Within DFT (r2SCAN), Ta2O5 in Pbam (-2% uniaxial strain along [100]) is found to have a calculated E_g^dir of 3.512 eV. In experiments on unstrained Ta2O5 (Amm2), the band gap is 4.0 eV (powder, diffuse reflectance). Within hybrid DFT (HSE06), GaCd2LiS4 in I-4, #82 is found to have a calculated E_g^dir of 3.031 eV and a direction-averaged hole mass m_h (harmonic mean) of 0.530 m0. Within r2SCAN50, Pb6SSe4Te in P3m1, #156 (+2.4% (0001) biaxial strain) is found to have a calculated E_g^dir of 2.652 eV. Al2Ga3InAs2Sb4 in P1, #1 (under uniaxial strain of +2% in the [010] direction, other dimensions fixed) was studied in DFT (PBEsol) (remark: doubtful: the gap is so narrow that the bands may be crossed or inverted), where its calculated E_g^dir equals 0.113 eV.